First-principles data

quartz (silica) (space group P3221, no. 154) by optB88-vdW//rev-vdW-DF2 (remark: not checked against measurements) → formation enthalpy -2.96 eV atom⁻¹ [observed: formation enthalpy -910.9 kJ/mol, or -3.147 eV/atom (298 K, Kubaschewski thermochemical tables)]
β-zirconium diiodide by rev-vdW-DF2 (remark: not checked against measurements) → formation enthalpy (from solid Zr and I₂ gas) -1.19 eV atom⁻¹
nickel nitride (Ni3N) (space group P6322, no. 182) by r2SCAN+rVV10//rev-vdW-DF2 (remark: not checked against measurements) → formation enthalpy 0.00 eV atom⁻¹
Pt2Si3 (space group P63/mmc, no. 194) by r2SCAN+rVV10//rev-vdW-DF2 (remark: has imaginary modes) → formation enthalpy -0.52 eV atom⁻¹
theta-CuAl2 (space group I4/mcm) by RPA@PBEsol//rev-vdW-DF2 (remark: not checked against measurements) → formation enthalpy -0.14 eV atom⁻¹ [observed: formation enthalpy -9.75 kcal/mol (298 K)]
Zn3Ru (space group I4/mmm, no. 139) by rev-vdW-DF2 (remark: not checked against measurements) → formation enthalpy -0.13 eV atom⁻¹
D011 nickel trialuminide by rev-vdW-DF2 → formation enthalpy -0.42 eV atom⁻¹ [observed: formation enthalpy -150.6 kJ/mol]
AlTa2C (space group P63/mmc, no. 194) by PBEsol on r2SCAN geometries → formation enthalpy (against diamond) -0.58 eV atom⁻¹
AlPd (space group P213, no. 198) by r2SCAN+rVV10//rev-vdW-DF2 (remark: counts from a falsely ferromagnetic state of an element) → formation enthalpy -0.92 eV atom⁻¹ [observed: AlPd (phase not stated): formation enthalpy -180 kJ/mol]
Ti7Cl16 (space group Pnnm, no. 58) by rev-vdW-DF2 (remark: not checked against measurements; open d shells are described poorly without a U) → formation enthalpy -1.74 eV atom⁻¹
HfP2 (space group Pnma) by r2SCAN+rVV10//rev-vdW-DF2 (remark: not checked against measurements) → formation enthalpy (from solid Hf and black phosphorus) -1.04 eV atom⁻¹
Al3Zr5 (space group I4/mcm, no. 140) by rev-vdW-DF2 → formation enthalpy -0.38 eV atom⁻¹ [observed: formation enthalpy -384 kJ/mol (Knudsen effusion)]
CaF2-type platinum dialuminide by RPBE//rev-vdW-DF2 → formation enthalpy -0.88 eV atom⁻¹ [observed: formation enthalpy -252 kJ/mol, or -0.8706 eV/atom (quoted from the de Boer and Pretorius compilations)]
tantalum disilicide (TaSi2) (space group P6222, no. 180) by RPBE on rescaled r2SCAN geometries → formation enthalpy -0.45 eV atom⁻¹ [observed: formation enthalpy -116 kJ/mol (298.15 K)]
W17O47 (space group P2/m, no. 10) by optB88-vdW//rev-vdW-DF2 (remark: not checked against measurements; open d shells are described poorly without a U) → formation enthalpy -2.37 eV atom⁻¹
zirconium tribromide (ZrBr3) (space group P63/mcm, no. 193) by RPBE//rev-vdW-DF2 (remark: not checked against measurements; has imaginary modes; open d shells are described poorly without a U) → formation enthalpy (from solid Zr and Br₂ gas) -1.38 eV atom⁻¹
rhombohedral VI3 (space group R-3) by r2SCAN+rVV10//rev-vdW-DF2 (remark: not checked against measurements; open d shells are described poorly without a U) → formation enthalpy (from solid V and I₂ gas) -1.01 eV atom⁻¹
HfB12 (space group Fm-3m) by r2SCAN+rVV10//rev-vdW-DF2 (remark: not checked against measurements) → formation enthalpy -0.20 eV atom⁻¹
Hf3P2 (space group Pnma, no. 62) by RPBE//rev-vdW-DF2 (remark: not checked against measurements) → formation enthalpy (from solid Hf and black phosphorus) -1.13 eV atom⁻¹
CoP2 (space group P21/c) by rev-vdW-DF2 (remark: not checked against measurements) → formation enthalpy (from solid Co and black phosphorus) -0.59 eV atom⁻¹
alpha-vanadium pentoxide (space group Pmmn, no. 59) by r2SCAN+rVV10//rev-vdW-DF2 (remark: not checked against measurements; has imaginary modes) → formation enthalpy -2.49 eV atom⁻¹ [observed: formation enthalpy -1551 kJ/mol (powder, 298 K, standard enthalpy quoted from the CRC Handbook)]
L12 Zn3Ti by rev-vdW-DF2 (remark: not checked against measurements) → formation enthalpy -0.21 eV atom⁻¹
cubic trivanadium silicide by RPBE//rev-vdW-DF2 → formation enthalpy -0.45 eV atom⁻¹ [observed: formation enthalpy -150.62 kJ/mol (298 K)]
molybdenum oxytribromide (MoOBr3) (space group P21/c, no. 14) by RPBE//rev-vdW-DF2 (remark: not checked against measurements; open d shells are described poorly without a U) → formation enthalpy (from solid Mo and O₂ gas and Br₂ gas) -0.89 eV atom⁻¹
Ni2H (space group P-3m1) by optB88-vdW//rev-vdW-DF2 (remark: not checked against measurements) → formation enthalpy 0.03 eV atom⁻¹ [observed: NiH0.5 (alloy): formation enthalpy -2.2 kJ/mol (298 K, calorimetry)]
Pt2B (space group P63/mmc, no. 194) by RPBE//rev-vdW-DF2 (remark: not checked against measurements) → formation enthalpy -0.19 eV atom⁻¹
eta-Mo4O11 by rev-vdW-DF2 (remark: not checked against measurements; has imaginary modes) → formation enthalpy -2.08 eV atom⁻¹ [observed: formation enthalpy -1.9579 eV/atom (mP60, single crystal, 298.15 K, derived from peritectic phase equilibrium)]
VO3 (space group C2/m, no. 12) by optB88-vdW//rev-vdW-DF2 (remark: not checked against measurements; has imaginary modes; open d shells are described poorly without a U) → formation enthalpy -2.15 eV atom⁻¹
nickel monosilicide (NiSi) (space group Pnma, no. 62) by r2SCAN meta-GGA → formation enthalpy -0.48 eV atom⁻¹ [observed: formation enthalpy -85.772 kJ/mol, or -0.44448 eV/atom]
rutile nickel fluoride (space group P42/mnm, no. 136) by rev-vdW-DF2 (remark: not checked against measurements; open d shells are described poorly without a U) → formation enthalpy -1.77 eV atom⁻¹ [observed: formation enthalpy -157.2 kcal/mol, or -2.272 eV/atom (298 K)]
boron carbide (B13C2) by r2SCAN+rVV10//rev-vdW-DF2 (remark: not checked against measurements) → formation enthalpy -0.09 eV atom⁻¹
Al3Mo (space group C2/m, no. 12) by rev-vdW-DF2 → formation enthalpy -0.31 eV atom⁻¹